DFT results

formula & symmetry & system & observed & theory & remark & result \\
\hline
bare Ge(100), with buckled dimers (p(2×2)) & - & Si atom (bonded to N and 3 C) of intact adsorbed SiMe3(NMe2), coverage 0.78 per nm² & - & HSE06 ΔSCF on r2SCAN+rVV10 geometries & not checked against measurements & core-level Si 2p3/2 binding-energy shift (relative to Si bonded to N and 3 C in gaseous SiMe3(NMe2)) 0.40 eV \\
gaseous AuI2 & - & name: gold diiodide & - & r2SCAN-D4//ωB97X-D3(BJ) & not checked against measurements; includes a large, rough spin-orbit shift & adiabatic electron affinity 3.70 eV \\
amorphous HfO$_2$ with 6.7×10¹⁴ OH/cm² & - & reaction O-H* + GaMe3 → O-GaMe2* + CH4 (GaMe3 = trimethylgallium), 10 Pa gas pressure, 1.19 nm² cell & - & transition-state theory on rev-vdW-DF2//r2SCAN+rVV10 & this method missed its lab check on sticking probabilities; one patch of a glass that a learned potential made & Arrhenius activation energy of the reaction from the adsorbed state (250 °C) 0.36 eV; log10 of the rate constant of the reaction from the adsorbed state in s⁻¹ (250 °C) 8.7; log10 of the reverse rate constant in s⁻¹ (250 °C) -4.4; log10 of the reaction probability per collision (250 °C) -1.8 \\
gas-phase dissociative electron attachment e⁻ + RuMeCl → RuMe⁻ + Cl & - & - & - & r2SCAN-D4//ωB97X-D3(BJ) & not checked against measurements; a ground state's spin is unsure & thermochemical threshold energy at 0 K 3.05 eV \\
amorphous mixed oxide of indium, gallium and zinc in the atomic proportions 1:3:2 & - & Zn atom (bonded to 3 O; 1.51 Å from the defect) at an O vacancy (charge 0; the missing O was bonded to 1 In, 1 Ga and 1 Zn; nearest metals Zn at 1.5 Å, Ga at 1.6 Å, In at 2.5 Å, Ga at 3.1 Å and Ga at 3.1 Å) & - & LAK on r2SCAN geometries & such values missed their lab check; a learned potential made the glass; the sign means little, as η is near 1 & quadrupole coupling C_Q of ⁶⁷Zn -21.8 MHz \\
SiCl$_3$I_ads → SiCl$_3$_ads + I_ads on silicon-terminated CoSi$_2$(111) & - & - & - & RPBE//rev-vdW-DF2 & - & energy of the transition state relative to the gas-phase reactant 1.01 eV \\
gaseous GaMe(iBu) & - & name: isobutyl(methyl)gallium & - & ωB97M-V//ωB97X-D3(BJ) & - & root-mean-square radius of the extra electron's orbital in the relaxed anion 2.2 Å \\
N_i at the fcc Cu asymmetric Σ75 (3 $\bar{4}$ 0)/(2 $\bar{1}$1 10) GB (52.2° misorientation) & - & MLIP stability rank 1/90 (rank 1 most stable), solute coverage 1.04 atoms/nm² & - & PBEsol + Landauer transport & the same calculation in r2SCAN missed its lab check on pure metals' clean boundaries & specific resistance added to the clean boundary's 0.104 fΩ m²; specific resistance 0.299 fΩ m²; mean electron reflection probability 25.9 %; Landauer conductance per area 0.8662 ×10¹⁵ S/m² \\
H$_2$O on Cl-precovered Rh(111) (6.0 Cl/nm²) & - & slab cell with a surface area of 1.01 nm² & - & RPBE//rev-vdW-DF2 & the same calculation in rev-vdW-DF2 missed its lab check on clean surfaces & adsorption energy (negative if bound) -0.19 eV; change in adsorption energy from the clean surface (positive if weaker) -0.11 eV \\
gas-phase ligand-exchange reaction HfCl$_4$ + SiH$_2$I$_2$ → HfCl$_3$I + SiH$_2$ClI & - & - & - & ωB97M-V//ωB97X-D3(BJ) & - & Eckart tunneling factor at the highest transition state (100 °C) 1; Eckart tunneling factor at the highest transition state (200 °C) 1; Eckart tunneling factor at the highest transition state (300 °C) 1; Eckart tunneling factor at the highest transition state (400 °C) 1 \\
gas-phase reaction cyclo[CH(SiCl3)CHCHCHCH] → cyclo[C(SiCl2)CHCHCHCH] + HCl & - & - & - & ωB97M-V//PBE0-D3(BJ) & not checked against measurements & reaction enthalpy at 298 K 303.1 kJ/mol \\
low-density amorphous InGaZnO$_4$ (4.75 g/cm³) & - & In atom (bonded to 5 O and 1 H; to 5 O without the defect; 2.06 Å from the defect) at interstitial H (charge -1; as H on metal; nearest metals In at 1.9 Å, In at 2.1 Å, In at 2.8 Å, In at 2.8 Å and Zn at 2.9 Å) & - & r2SCAN meta-GGA & such values missed their lab check, which had only other elements; a learned potential made the glass; the structure isn't a minimum in HSE06; usually not the lowest form at this charge & quadrupole coupling C_Q of ¹¹⁵In 214 MHz; field-gradient asymmetry η 0.64 \\
cubic scandium trialuminide (Al$_3$Sc) & Pm$\bar{3}$m, cubic & freestanding 3.07 nm (111) film, 13 atomic layers thick, top surface covered by an ordered nitrogen overlayer at 3.5 atoms nm⁻², T = 300 K, current ∥ [10$\bar{1}$] & - & r2SCAN meta-GGA & not checked against measurements & ballistic conductance per width 14.0 G₀/nm; ballistic conductance per cross-sectional area 0.354 ×10¹⁵ S/m²; ratio to the bulk's ballistic conductance per area 0.619; ratio to the bulk's conductivity (at the same constant relaxation time) 0.392; ratio to the clean film's ballistic conductance (along the same crystal direction) 0.939 \\
bare TiSi$_2$ (C54) (001) & - & full inhibitor layer of aniline (bound by aniline → C6H6N* + H*), surface cell area 1.57 nm², 4.5 molecules nm⁻² & - & RPBE//r2SCAN+rVV10 & r2SCAN+rVV10 missed its lab check on layers' densities and losses; the full layer is bonded otherwise than a lone molecule; the slab has a lower form & mean reaction energy per molecule 0.02 eV; reaction energy of putting back the most weakly held molecule 1.05 eV \\
cubic nickel disilicide (NiSi$_2$) & Fm$\bar{3}$m, cubic & B randomly substituted for Si, concentration 9% on the silicon sublattice, 5.8 per 100 sites overall & - & LDA on PBEsol geometries & - & density of states at the Fermi level 0.28 states/(eV atom) \\
wurtzite gallium mononitride & - & missing gallium atom, charge -2, spin 1/2, about Cs symmetry, nucleus: Ga with 4 N at 1.92 to 1.95 Å, 1.93 Å from the atom with the most spin & - & r2SCAN on HSE06 geometries & - & quadrupole coupling eQVzz/h of ⁶⁹Ga -14.0 MHz; net spin on the atom (in its Voronoi cell) -0.004 electrons \\
tetragonal (P42/nmc) HfO$_2$ co-doped with 3.12 at.% Ba and 6.25 at.% Nb (cation basis) & - & fully relaxed Hf$_{29}$Nb$_2$BaO$_{64}$ supercell, one special quasi-random structure & - & r2SCAN+rVV10 & not checked against measurements; the tetragonal cell is distorted, and is tetragonal only on average & Hill bulk modulus 227 GPa; Hill shear modulus 73 GPa \\
amorphous mixed oxide of indium, gallium and zinc in the atomic proportions 1:2:1 & - & Ga atom (bonded to 4 O; 3.81 Å from the defect) at interstitial H (charge -1; as H on metal; nearest metals In at 1.8 Å, In at 2.6 Å, In at 3.2 Å, In at 3.4 Å and Ga at 3.4 Å) & - & r2SCAN meta-GGA & not checked against measurements; a learned potential made the glass; usually not the lowest form at this charge; without the cell's charged background, about 0.2 eV higher per unit of positive charge; with the core hole its sign may differ & initial-state Ga 1s binding-energy shift (relative to its element's mean in the defect-free film) 0.23 eV; initial-state Ga 1s binding-energy shift (relative to the same atom without the defect) -0.05 eV \\
TiN(111) covered by a complete O layer continuing the N sublattice, with H on one third of the O atoms & - & reaction O-H* + MoOCl4 → O-MoCl4(OH)*, in-plane cell area 0.93 nm² & - & r2SCAN+rVV10 & this method missed its lab check on barriers & transition-state energy (relative to the separated reactants) -1.66 eV \\
gas-phase dissociation C6H5Br⁻ → Ph + Br⁻ & - & parent molecule: bromobenzene & - & ωB97M-V//ωB97X-D3(BJ) & not checked against measurements & dissociation energy at 0 K 0.28 eV \\
an O vacancy near the interface of amorphous HfO2 on amorphous SiO2 & - & 0.3 Å into the amorphous HfO2 from interface 1, total charge +1, reaction: H in the O vacancy → the vacancy + H on a nearby anion & - & r2SCAN meta-GGA & one path at one site in one model; the products have a lower arrangement; not checked against measurements & reverse barrier 0.04 eV; reaction energy (final less initial state) 2.13 eV \\
Co native oxide surface model: wurtzite CoO(0001), 5.7 OH/nm², all bridging & - & reaction Hf(OiPr)4 → Hf(OiPr)3* + OiPr* (Hf(OiPr)4 = tetraisopropoxohafnium), in-plane cell area 1.40 nm² & - & r2SCAN+rVV10 & this method missed its lab check on barriers; includes a rearrangement of the surface; the saddle may be that of another motion & activation barrier (from the adsorbed state) 1.17 eV \\
cobalt-doped o-HfO$_2$ (Pbcn), dopant content 9.38% of cation sites, compensating oxygen-vacancy content 4.69% of oxygen sites & - & fully relaxed Hf$_{29}$Co$_3$O$_{61}$ supercell, one special quasi-random structure & - & r2SCAN+rVV10 & - & mean Bader charge of Co 1.36 e; mean Bader charge of Hf 2.72 e; mean Bader charge of O -1.36 e \\
gaseous Pb(OiPr)2 & - & - & - & PBE0-D3(BJ) & - & shortest Pb-O distance (centre to ligand) 2.067 Å; longest Pb-O distance (centre to ligand) 2.090 Å; intrinsic atomic orbital charge on the central Pb 0.96 e; Bader charge on the central Pb 1.23 e \\
O vacancy with added N near the amorphous HfO$_2$/amorphous In$_3$GaZn$_2$O$_8$ interface & - & z = 6.4 Å into amorphous In$_3$GaZn$_2$O$_8$, with z = 0 at interface 1 & - & r2SCAN meta-GGA & one site in one model; a lower structure may be missing; includes a wider rearrangement of the stack; not checked against measurements & binding energy (positive if bound) relative to a free N atom (charge +2 before and after) 1.66 eV; binding energy (positive if bound) relative to a free N atom (Fermi level at the VBM of amorphous In3GaZn2O8) 2.00 eV; binding energy (positive if bound) relative to a free N atom (Fermi level at mid-gap of amorphous In3GaZn2O8) 1.66 eV \\
orthorhombic iridium monosilicide (IrSi) & Pnma, orthorhombic & (201) surface, outer planes as cut: Ir/IrSi/IrSi/Ir at depths of 0.0/0.2/1.2/1.5 Å, axes: 5.6 × 3.3 × 6.3 Å & IrSi (Pnma): work function 5.08 eV (photoemission in UHV) & optB88-vdW//rev-vdW-DF2 & not checked against measurements & work function 4.90 eV \\
α-cristobalite SiO2(101) with 4.9 F per nm² & - & ligand transfer F* + SiCl(CH3)3 → Cl* + SiF(CH3)3, which hands Cl to a top Si atom (originally bonded to 3 O and 1 F), 1.63 nm² cell & - & transition-state theory on ωB97M-V//r2SCAN+rVV10 with a CCSD(T) cluster correction & r2SCAN+rVV10 missed its lab check on barriers & log10 of the rate of crossing the barrier in s⁻¹ (from the gas at 1 Torr, per free site, 150 °C) -20.3; log10 of the rate of crossing the barrier in s⁻¹ (from the gas at 1 Torr, per free site, 250 °C) -16.4; log10 of the rate of crossing the barrier in s⁻¹ (from the gas at 1 Torr, per free site, 350 °C) -13.7; log10 of the rate constant of crossing the barrier in s⁻¹ (from the adsorbed state, 150 °C) -13.7; log10 of the rate constant of crossing the barrier in s⁻¹ (from the adsorbed state, 250 °C) -8.9; log10 of the rate constant of crossing the barrier in s⁻¹ (from the adsorbed state, 350 °C) -5.6 \\
gas-phase dissociation InMeF(dmp) → InF(dmp) + CH3 & - & dmp: 3-dimethylaminopropyl & - & r2SCAN-D4//ωB97X-D3(BJ) & not checked against measurements & bond dissociation energy at 0 K 2.45 eV \\
the gas-phase dissociative ionization e⁻ + n-C3F7OCH3 → CF3CF2CF2OCH2⁺ + H + 2 e⁻ & - & parent molecule: heptafluoropropyl methyl ether & - & r2SCAN-D4//ωB97X-D3(BJ) & - & thermochemical threshold energy at 0 K 12.22 eV \\
tetragonal ScNi$_2$Si$_2$ & I4/mmm, tetragonal & (110) single crystal, transport along [1$\bar{1}$0], fully diffuse surface scattering (p = 0) & - & r2SCAN + a Boltzmann size-effect model & not checked against measurements; its bulk resistivity comes from a calculation that missed its lab check & thin-film resistivity at 295 K (5 nm thick) 29.6 μΩ cm; thin-film resistivity at 295 K (10 nm thick) 25.2 μΩ cm; thin-film resistivity at 295 K (20 nm thick) 22.9 μΩ cm \\
bare Mo(110) & - & reaction SiH3(NiPr2) → SiH2(NiPr2)* + H* (SiH3(NiPr2) = (diisopropylamino)silane) at a full inhibitor layer of aniline (bound by aniline → C6H6N* + ½ H2; 2.6 per nm²), less one molecule per cell,, 1.54 nm² cell & - & optB88-vdW//r2SCAN+rVV10 & not checked against measurements; from a constrained structure, not a true saddle; the true top may be higher & transition-state energy (relative to the separated reactants) -2.92 eV; activation barrier (from the adsorbed state) 0.16 eV \\
the aqueous cleavage of the As-O bond of As(OH)2-OAs(OH)2 (a cluster model of the native oxide of a III-V compound of As) by HF & - & 3 further explicit waters, etchant at 1 mol/L, direct path with no adduct & - & PBE0-D3(BJ)/SMD//B3LYP-D4 & this method missed its lab check; the change with temperature is unreliable & log10 of the Eyring rate per bond in s⁻¹ (80 °C, 1 mol/L of etchant) 0.9 \\